Computed values

trigonal ordered Cd$_{0.5}$Zn$_{0.5}$S$_{0.5}$Se$_{0.5}$ (P3m1) | DFT-PBE | mass density: 4.835 g/cm^3 | average nearest-neighbor distance ⟨d$_{NN}$⟩: 2.441 Å | lattice parameter a: 4.118 Å | unit-cell parameter c: 6.755 Å | avg. NN distance at the Zn site (4 neighbors): 2.471 Å
monoclinic Cs$_2$LiGaH$_4$F$_2$ (C2/m) | GW (G0W0@PBE) | calculated direct band gap: 4.858 eV
rock-salt niobium(IV) carbide (Fm$\bar{3}$m) | WC | average volume per atom: 11.1 A^3/atom [expt.: volume 11.16 Å³/atom (diffraction)]
monoclinic TaVO$_5$ (P2/m) | DFT-PBEsol | average volume per atom: 12.5 A^3/atom [expt.: TaVO5 (Pnma): volume 16.19 Å³/atom (diffraction)]
wurtzite CdSe (P63mc) | DFT-PBEsol | lattice parameter a: 4.308 Å | unit-cell parameter c: 7.030 Å | mass density: 5.624 g/cm^3 | average nearest-neighbor distance ⟨d$_{NN}$⟩: 2.636 Å [expt.: a = 4.3, c = 7.01 Å (wurtzite, 300 K), density 5.74 g/cm³ (300 K)]
BiSbSeTe2 (P2/m) | PBE+D3(BJ) | average volume per atom: 30.8 A^3/atom
TaPtSe4 (P2/m) | DFT (LDA) (remark: doubtful: it includes the strain energy of another functional's geometry) | formation energy from the elements: -0.46 eV atom⁻¹
monoclinic BAl$_3$N$_4$ (Cm) | DFT-PBEsol | average volume per atom: 9.2 A^3/atom
rock-salt TiN (Fm-3m), +2% biaxial strain in the (001) plane | DFT-PBEsol | lowest optical-branch frequency at the BZ center (negative for an imaginary mode): 472.9 1/cm
cubic barium titanium oxide, -1.6% uniaxial deformation along [110] | DFT-r2SCAN | average volume per atom: 12.6 A^3/atom [expt.: unstrained BaTiO3 (Pm-3m): volume 13.61 Å³/atom (diffraction)]
tetragonal BaCoCO$_2$ (P4/mmm), at the lattice parameters of SrCoCO$_2$ | DFT-PBE | average nearest-neighbor distance ⟨d$_{NN}$⟩: 2.070 Å | avg. NN distance at the Ba site (12 neighbors): 2.772 Å
rhombohedral Fe$_4$Ni (R$\bar{3}$m) | DFT-PBEsol | density of states N(E) averaged over approximately E$_F$ ± 0.2 eV: 1.073 states/eV per atom | spin polarization P close to the Fermi level: -59.61 % | highest spin moment of any atom: 2.543 Bohr magnetons
tetragonal SrAl$_2$PbO$_6$ (P4/mmm), at the lattice parameters of BaAl$_2$PbO$_6$ | DFT-PBE (remark: doubtful: the average over energy may be far from the value at the Fermi level itself, and can even change the other way) | density of states N(E) averaged over approximately E$_F$ ± 0.2 eV: 0.738 states/eV per atom
tetragonal VIr$_3$ (I4/mmm) | DFT-PBEsol | density of states N(E) averaged over approximately E$_F$ ± 0.2 eV: 0.738 states/eV per atom | Fermi-surface average of v$_F$: 4.177 10⁵ m/s
tetragonal ordered Hf$_{0.5}$Zr$_{0.5}$Ge (P4/mmm) | SevenNet-0 (machine-learned potential) | formation energy from the elements: -0.67 eV atom⁻¹
tetragonal tin(IV) sulfide (I$\bar{4}$2d), (001) in-plane biaxial strain of +2.4% | DFT-r2SCAN | average volume per atom: 29.5 A^3/atom
ordered In$_{0.75}$Ga$_{0.25}$Se, sheet, ΔL/L$_0$ = +4.8% along the in-plane direction orthogonal to a shortest lattice vector, other dimensions clamped | HSE06@PBE | calculated band-gap energy: 1.63 eV
low quartz (silicon dioxide), at p = 20 GPa | DFT-PBE | relative volume change: -25.80 %
TaWAl6 (P4/mmm) | PET-OMat-S (machine-learned potential) | lowest optical-branch frequency at the BZ center (negative for an imaginary mode): 76.23 1/cm
Ni4AgCuSn2 (R3m) | PET-OMat-S (machine-learned potential) | single-crystal elastic constant C11: 201.8 GPa | single-crystal elastic constant C12: 118.6 GPa | single-crystal elastic constant C13: 96.58 GPa | single-crystal elastic constant C33: 203.6 GPa | single-crystal elastic constant C44: 13.37 GPa
hexagonal Ta$_2$Co$_3$P (P6$_3$/mmc) | DFT-PBE | highest spin moment of any atom: 0.000 Bohr magnetons
rhombohedral Mg$_2$TiSiO$_6$ (R3) | DFT-PBE | θ$_D$ from the mean sound velocity: 785.7 K
monoclinic Sr$_2$ZrRuO$_6$ (C2/m) | SevenNet-0 (machine-learned potential) | bulk modulus K: 154 GPa
cubic MgSc (Pm$\bar{3}$m) | DFT-r2SCAN | density of states N(E) averaged over approximately E$_F$ ± 0.2 eV: 1.065 states/eV per atom | Fermi-surface average of v$_F$: 3.725 10⁵ m/s